First-principles data

crystal & symmetry & system & expt. & method & remark & result \\
\hline
MnFeNi2 & I-4m2 & (100) surface, 7.1 Å film & - & DFT-PBE & - & ⟨d$_{NN}$⟩ 2.458 Å; z$_{max}$ − z$_{min}$ of the slab's atomic positions 5.578 Å; shortest interatomic distance 2.418 Å \\
monoclinic MnC2O6 & P2_1/c, #14 & nanosheet, 2 layers & - & LDA+U & - & EA 7.1 eV \\
NbWS$_{2}$TeSe & - & sheet & - & DFT-PBE & - & E$_{vac}$ − E$_{F}$ 5.7 eV \\
H4SnN2F2 & C2/m & neutral Sn vacancy, 36-atom cell & - & HSE06@PBE & - & calculated gap between the highest occupied and lowest unoccupied levels 1.919 eV; total spin magnetic moment of the cell 4 μ_B; largest local spin magnetic moment μ$_{spin}$ 0.314 μ_B \\
ZrSSe & P3m1 & sheet, 4 ML & - & DFT-HSE06 & - & calculated minimum direct energy gap 1.821 eV \\
Cd8Se4TeS3 & R3m & - & - & PET-OMAD-S (machine-learned potential) & - & C$_{44}$ 12.25 GPa; max. Γ phonon freq. (computed cell) 262.5 cm⁻¹; mixing energy relative to Cd$_{2}$SeTe and Cd$_{2}$SeS in the R3m structure 7.103 meV/atom \\
Cd$_{2}$PCl(11$\bar{2}$0) & R3m & 6.5 Å thin film & - & r²SCAN+D4 & - & EA 3.9 eV \\
tetragonal WK2Br5Cl & I4mm, #107 & - & - & PET-OMat-S (machine-learned potential) & doubtful: the cell and its end members may not have kept one structure & mixing energy relative to K$_{2}$WCl$_{6}$ and K$_{2}$WBr$_{6}$ in the Fm$\bar{3}$m structure 1.304 meV/atom \\
Janus SnSSe & - & sheet, 1 ML & SnSSe (alloy, P-3m1): band gap = 1.59 eV (nanostructure, diffuse reflectance) & r²SCAN+D3(BJ) & - & calculated VBM–CBM gap 1.2 eV \\
NaLi$_{3}$PbO$_{4}$ & P$\bar{1}$ & - & - & DFT (LDA) & doubtful & directional harmonic mean hole mass ⟨1/m$_{h}$*⟩⁻¹ 2.156 m₀ \\
In$_{4}$P$_{3}$N & P$\bar{4}$3m & - & - & PBE+D3(BJ) & doubtful: it includes the strain energy of another functional's geometry & mixing energy relative to InP and InN in the F$\bar{4}$3m structure 92.56 meV/atom \\
tungsten phosphide (WP) & P$\bar{6}$m2 & P$_{\mathrm{W}}$ (q = 0) center, calculated in a cell of 36 atoms & - & DFT-PBEsol & - & mean outward displacement of first-shell atoms from the defect site -0.034 Å; largest host-atom relaxation distance 0.115 Å \\
W$_{3}$MoO$_{12}$ & P4 & - & - & DFT-PBEsol & - & cell parameter a 5.224 Å; lattice constant c 7.922 Å \\
hcp gadolinium & P6$_{3}$/mmc & - & saturation moment per atom = 7.55 μB (magnetization) & revPBE & - & magnetization M 7.8 μB per atom \\
CuP2 & P21/c & neutral P vacancy (4-fold site), 24-atom cell, P-rich & - & PET-OMAD-S+D3(BJ) (machine-learned potential) & - & formation enthalpy 2.2 eV \\
Al4P3As & Cm & (010) surface, 9.8 Å film & - & HSE06@PBE & - & calculated minimum direct energy gap 1.936 eV \\